zincblende boron monophosphide, at 20 GPa
functional: PET-OMAD-S (machine-learned potential)
remark: without LO-TO splitting
highest phonon wavenumber at q = 0 (without LO–TO splitting): 886 cm⁻¹
expt.: BP (zinc blende, F-43m) at ambient pressure: highest zone-centre phonon = 794 cm⁻¹ (300 K, Raman scattering)

rhombohedral Al4AsP3 (R3m, #160)
functional: PBEsol
aggregate shear-wave velocity VS: 4.029 km s⁻¹
elastic Debye temperature θD: 483.7 K

tetragonal Ag2NbTa (P4/mmm, #123)
functional: PBEsol
formation energy from the elements: 0.28 eV per atom

rocksalt titanium(IV) carbide, -1.6% biaxial strain in the (001) plane
functional: MEAM (force field)
volume: 10.5 A^3/atom
expt.: unstrained TiC (Fm-3m): volume = 10.13 Å³/atom (diffraction)